## ordered Mg0.75Zn0.25Te [P-4m2]
DFT (LDA) results
calculated band gap: 1.88 eV

## CdPbO2 [P4mm]
HSE06@PBE results
calculated band gap: 2.43 eV

## Mn2FePtZn4 [Pmmm], +1% uniaxial strain along [100]
DFT (PBE) results
calculated band gap: 0.00 eV

## WSeTe, sheet, +1% biaxial strain in its plane
HSE06@PBE results
calculated band gap: 1.68 eV

## GeC (germanium carbide) [P6_3mc], on the lattice of SiC
PBE0 results
calculated band gap: 3.85 eV

## ordered Cs0.5Rb0.5Cl [P4/mmm], +2% biaxial strain in the (001) plane
hybrid DFT (HSE06) results
calculated band gap: 5.90 eV

## MnPd [R-3m]
AM05 results
remark: not the ground state
calculated band gap: 0.00 eV
observed: MnPd (P4/mmm): band gap 0 eV (metallic, no gap)

## MnFe4B2P [I4/mcm], -3% biaxial strain in the (100) plane
DFT (LDA) results
calculated band gap: 0.00 eV

## ordered AlP0.5As0.5 [Cm], on the lattice of Ga2PAs
HSE06@PBE results
calculated band gap: 2.10 eV

## NaMnH3 [Pm-3m]
PBE0 results
remark: not the ground state
calculated band gap: 3.27 eV

## A15 Mo3Ga [Pm-3n], at 4.5 GPa
DFT (PBEsol) results
calculated band gap: 0.00 eV
observed: Mo3Ga (Pm-3n) at ambient pressure: band gap 0 eV (a metal, no gap)

## ordered Hf0.25Zr0.75N [P-3m1], at 8 GPa
revPBE results
calculated band gap: 0.00 eV